- CsErZnTe₃ (No. 63), based on the r²SCAN-rVV10 crystal structure: G0W0@PBE (remark: 4f levels left out) theoretical Eg^dir 2.49 eV; vs measured: band gap 2.12 eV (orthorhombic, approximate)
- alpha-cobalt orthosilicate: PBE0 formation energy -2.13 eV per atom; vs measured: formation enthalpy -1398.7 kJ/mol (orthorhombic, 298 K)
- AlB2-type terbium diboride: MS2 mean atomic volume 11.9 Å3/atom; vs measured: volume 12.20 Å³/atom (diffraction)
- LaSbS₂Br₂ (No. 14): revPBE (remark: it relaxed far from the starting structure) theoretical VBM–CBM gap 2.45 eV
- V₂GeC (No. 194): revPBE (remark: the same as without the splitting, since it is a metal in revPBE) frequency of the highest optical mode at Γ with LO–TO splitting 664 cm^-1
- FeB-type LaSi (Pnma): HSEsol unit cell dimension a 8.394 angstrom, unit-cell parameter b 3.971 angstrom, cell parameter along the c axis 6.012 angstrom; vs measured: a = 8.38, b = 3.99, c = 6.02 Å (diffraction, on the paper's own axes)
- A15 V3Ir (Pm-3n): PBE mean atomic volume 13.7 Å3/atom; vs measured: volume 13.70 Å³/atom (diffraction)
- cubic Y2O3 (Ia-3): vdW-DF-cx rigidity modulus μ of the isotropic aggregate 66.9 GPa, isotropic Young's modulus 174 GPa, effective isotropic Poisson ratio 0.304, elastic constant C11 218 GPa, elastic constant C12 113 GPa, elastic constant C13 113 GPa; vs measured: shear modulus 69.6 GPa (ceramic, 298 K, extrapolated to zero porosity), Young's modulus 181.1 GPa (polycrystal, 293 K), Poisson's ratio 0.295 (293 K), C11 233 GPa (cubic, single crystal, 298 K), C12 112.4 GPa (single crystal, 295 K, Brillouin spectroscopy)
- scheelite-type barium tungstate (No. 88): BLYP unit cell dimension a 5.759 angstrom, cell parameter along the c axis 13.063 angstrom; vs measured: a = 5.64, c = 12.7 Å (tetragonal)
- CrF2 (P21/c): PBEsol unit cell dimension a 3.636 angstrom, unit-cell parameter b 4.585 angstrom, cell parameter along the c axis 5.436 angstrom, beta 120.57 degrees; vs measured: a = 3.505 Å (diffraction cell quoted from ICSD 31827, on the paper's own axes)
- gadolinium monosilicide (No. 62): r2SCAN0 formation energy -0.84 eV per atom
- spinel mercury chromium selenide: vdW-DF3-opt2 compressional wave velocity vp 3.92 km/s, vT 1.86 km/s, Debye temperature 219 K; vs measured: Debye temperature 540 K (spinel, high temperature range)
- orthorhombic silicon disulfide (No. 72): PBE formation energy -0.68 eV per atom; vs measured: formation enthalpy -250 kJ/mol, or -0.88 eV/atom (298 K, thermochemical tables)
- olivine lithium manganese phosphate: HSE06 μ_spin(Mn) 4.25 Bohr magnetons; vs measured: ordered moment 4.29 μB (olivine, for Mn)
- D03 Fe₃Ga: MS2 rigidity modulus μ of the isotropic aggregate 91.7 GPa, isotropic Young's modulus 232 GPa, effective isotropic Poisson ratio 0.264, elastic constant C11 225 GPa, elastic constant C12 133 GPa, elastic constant C13 133 GPa
- rutile-type nickel fluoride: HSE06+D3 (remark: D3 may have made this false) mean atomic volume 11.1 Å3/atom; vs measured: volume 11.11 Å³/atom (diffraction)
- BaB6 (Pm-3m): PBEsol B0 151 GPa
- L21 Pd₂ZrAl: r2SCAN+D3 formation energy -0.83 eV per atom
- RTP (rubidium titanyl phosphate): r2SCAN+D3 formation energy -2.87 eV per atom
- AuTeI (No. 14), based on the r²SCAN-rVV10 crystal structure: r2SCAN0 theoretical VBM–CBM gap 2.09 eV; vs measured: optical gap 0.9 eV (approximate value, spectral reflectance)
- InPS₄ (No. 82): r2SCAN formation energy -0.49 eV per atom
- CsYCdSe3 (Cmcm): r2SCANh theoretical Eg^dir 3.26 eV; vs measured: optical gap 2.54 eV (for light along the 11.1 Å axis, at an unstated temperature, by optical absorption, on a single crystal)
- Co3O4 (Fd-3m): vdW-DF2 formation energy -1.38 eV per atom; vs measured: formation enthalpy -892 kJ/mol (cubic)
- Ti4O7 (P-1): r2SCAN μ_spin(Ti) 0.36 Bohr magnetons
- linnaeite (tricobalt tetrasulfide): HSEsol theoretical VBM–CBM gap 1.55 eV
- Ti₂Ga (No. 194): r2SCAN E_coh 4.53 eV per atom
- α-tungsten monoboride (No. 141): PBEsol formation energy -0.43 eV per atom; vs measured: formation enthalpy -63 kJ/mol (α, tetragonal Bg α-MoB-type, 298 K)
- filled skutterudite CeOs₄P₁₂: OFR2 B0 185 GPa; vs measured: bulk modulus 150 GPa (filled skutterudite, LaFe4P12 type, x-ray diffraction)
- BaMnF4 (Cmc21): revTPSS rigidity modulus μ of the isotropic aggregate 21.4 GPa, isotropic Young's modulus 56.6 GPa, effective isotropic Poisson ratio 0.322, elastic constant C11 129 GPa, elastic constant C12 36.7 GPa, elastic constant C13 54.9 GPa
- TlAsS₂ (No. 14): rev-vdW-DF2 theoretical VBM–CBM gap 1.47 eV; vs measured: band gap 1.8 eV (lorandite)
- strontiofluorite (strontium fluoride): r2SCAN0 elastic constant C33 132 GPa, elastic constant C44 35.1 GPa, elastic constant C66 35.1 GPa; vs measured: C44 31.28 GPa (fluorite, single crystal, 300 K, ultrasonic)
- potassium thioantimonate (No. 36): r2SCAN+D3 formation energy -1.10 eV per atom